Calculated properties

formula & symmetry & system & functional & remark & result & expt. \\
\hline
ZnSiN2 & I-42d & -1% biaxial strain in the (110) plane & HSE & without LO-TO splitting & highest zone-center phonon frequency 917 cm-1 & - \\
Nb2PtNi & I4/mmm & - & GGA-PBEsol & without LO-TO splitting & highest zone-center phonon frequency 273 cm-1 & - \\
Ge5SSeTe3 & Cm & -1% (001) biaxial strain & PET-OMAD-S (machine-learned potential) & without LO-TO splitting & highest zone-center phonon frequency 231 cm-1 & - \\
Cu3Au-type HfPt3 & - & - & GGA-PBEsol & - & volume 16 Å³/atom & HfPt3 (P63/mmc): volume 15.83 Å³/atom (diffraction) \\
MgCa2F6 & P-31m & uniaxial strain ∥ [0001]: +1.5% & r²SCAN & - & volume 13 Å³/atom & - \\
ScZr2Zn & I-4m2 & - & r²SCAN & - & lowest optical phonon at the zone centre (negative if imaginary) -54.03 cm⁻¹ & - \\
CoCuCrS4 & P222 & - & r2SCAN+rVV10 & doubtful & net magnetic moment 0.3 μB/atom & - \\
ZnTe & P6422 & +0.75% uniaxial strain along [0001] & PET-MAD-S 1.6 (machine-learned potential) & - & lowest optical phonon at the zone centre (negative if imaginary) 53.70 cm⁻¹ & - \\
Sc2TaNbSe8 & C2 & - & HSE & - & volume 23 Å³/atom & - \\
ScAlGe & Cmcm & - & r²SCAN & - & formation energy -0.7 eV/atom & - \\
MgZn3S2Te2 & C2 & uniaxial strain ∥ [100]: -0.8% & HSE & without LO-TO splitting & highest zone-center phonon frequency 345 cm-1 & - \\
GeTiO4 & Cc & +1% (100) biaxial strain & GGA-PBEsol & without LO-TO splitting & highest zone-center phonon frequency 1003 cm-1 & - \\
Rb2PdF3I & Amm2 & - & r²SCAN & - & formation energy -2.1 eV/atom & - \\
Ga4NP2Bi & R3m & - & SevenNet-l3i5 (machine-learned potential) & doubtful: it relaxed to a cell whose proportions differ from the given one's by over 8% & volume 21 Å³/atom & - \\
CuNbO3 & C2/m & -2% (001) biaxial strain & r²SCAN & - & energy relative to the unstrained cell 3.703 meV/atom; mean in-plane stress, positive in tension -2.269 GPa & - \\
BaPdLiIn & R3m & - & r²SCAN & - & formation energy -0.5 eV/atom & - \\